DFT results

| Formula | Space group | System | Theory | Remark | Result | measured |
|---|---|---|---|---|---|---|
| monoclinic ZnSnO₂ | #6 | at 16 GPa | r2SCAN meta-GGA | - | calculated band gap 0.00 eV | - |
| spinel cobalt rhodite | - | - | PBE+U | - | magnetic moment 0.00 μ_B/atom | - |
| rhombohedral MgCd₂ZnO₄ | #160 | - | DFT (PBEsol) | - | bulk modulus 113 GPa | - |
| rhombohedral GaSc₃AlN₅ | #160 | - | DFT (PBE) | - | CBM effective mass 0.40 mₑ | - |
| monoclinic WMo₃S₄Se₄ | #6 | -2% equibiaxial strain in (001) | HSE06@PBE | - | calculated lowest direct band-gap energy E_dir 1.482 eV | - |
| β-mercuric sulfide | #216 | - | DFT (PBEsol) | - | G_VRH 15.66 GPa; Hill Young's modulus EH 43.22 GPa; C11 70.82 GPa; C12 54.86 GPa; C44 24.52 GPa; Poisson's ratio from the Hill-averaged bulk and shear moduli 0.380 | C11 81.3 GPa (β, 300 K), C12 62.2 GPa (β, 300 K), C44 26.4 GPa (β, 300 K) |
| monoclinic TiNiGeSi | #6 | - | DFT-LDA | - | density of states within about 0.2 eV of the Fermi energy 0.603 states/eV per atom | - |
| InGa3Se3S | P3m1 | - | PET-OMAD-S+D3(BJ) (machine-learned potential) | - | min. optical phonon freq. at Γ (imag. as negative) 25.88 cm⁻¹ | - |
| 1T-platinum diselenide | #164 | at 0.5 GPa | PBE+D3(BJ) | - | min. optical phonon freq. at Γ (imag. as negative) 159.5 cm⁻¹ | - |
| tetragonal Sr₂TiZrO₆ | #123 | at 6 GPa | DFT (PBEsol) | - | calculated band gap 2.47 eV | - |
| alpha-lithia | - | +3.6% equibiaxial strain in (110) | PET-MAD-S 1.6 (machine-learned potential) | - | volume 8.4 A^3/atom | unstrained Li2O (Fm-3m): volume 8.23 Å³/atom (diffraction) |
| SnGe3Br8 | P-6m2 | - | rev-vdW-DF2 | - | unit-cell edge length a 3.920 Å; lattice parameter c 29.52 Å; volumetric mass density 4.124 g cm⁻³; average nearest-neighbour interatomic distance 2.900 Å | - |
| rhombohedral Sn₂C₃ | #160 | - | SCAN | doubtful: it includes the strain energy of another functional's geometry | heat of formation 1.36 eV per atom | - |
| Sn3Si5 | P3m1 | - | PET-OMAD-S (machine-learned potential) | - | C44 28.33 GPa; Poisson's ratio from the Hill-averaged bulk and shear moduli 0.277; empirical-model Hv 4.996 GPa; polycrystalline longitudinal elastic wave velocity vl 5.099 km s⁻¹; shear sound speed (polycrystalline) 2.834 km s⁻¹; elastic Debye temperature θD 321.3 K | - |
| InGaSe2 | I222 | - | DFT (PBEsol) | without LO-TO splitting | highest Γ-point phonon frequency 250 cm⁻¹ | - |
| tetragonal La₂NiSiS₆ | #123 | - | WC | - | heat of formation -1.27 eV per atom | - |